DFT results

compound, space group, case, functional, remark, result, experiment
Na6PBi, P-6m2, +2.25% biaxial strain in the (0001) plane, WC, -, volume 28.4 Å³ per atom, -
t-HfO2, -, external pressure of 2.5 GPa, GGA-PBEsol, -, volume 10.8 Å³ per atom, HfO2 (P21/c) at ambient pressure: volume = 11.53 Å³/atom (diffraction)
CSi3O8, "C2/m, No. 12", -, MACE-MPA-0 (machine-learned potential), -, volume 8.1 Å³ per atom, -
Hf2GeSiO8, "I-4, No. 82", -, GGA-PBEsol, doubtful, hole mass (harmonic mean over directions) 1.422 m_e, -
Lu2ScInN4, "I-4m2, No. 119", -, GGA-PBEsol, -, lowest optical phonon at the zone centre (negative if imaginary) 126.4 cm⁻¹, -
PdNb2S3Se3, -, sheet, GGA-PBEsol, doubtful, work function 5.45 eV, -
Cu2V2O7, C2/m, +1.12% shear strain between [100] and [010], GGA-PBE, -, net moment 0.00 μB per atom, -
Ta2CrCo5B2, "P4/mbm, No. 127", -, GGA-PBE, -, net moment 0.44 μB per atom, -
Al4PN3, "Cm, No. 8", -, r2SCAN+D4, -, hole mass (harmonic mean over directions) 0.398 m_e, -
WMo3Se8, "P-6m2, No. 187", +1% (0001) biaxial strain, LDA, -, volume 19.7 Å³ per atom, -
AgAlCl2Br2, "Cm, No. 8", -, PET-OMAD-S+D3(BJ) (machine-learned potential), -, lowest optical phonon at the zone centre (negative if imaginary) 54.13 cm⁻¹, -
Lu2Ni12As7, "P-6, No. 174", -, GGA-PBE, -, volume 13.6 Å³ per atom, -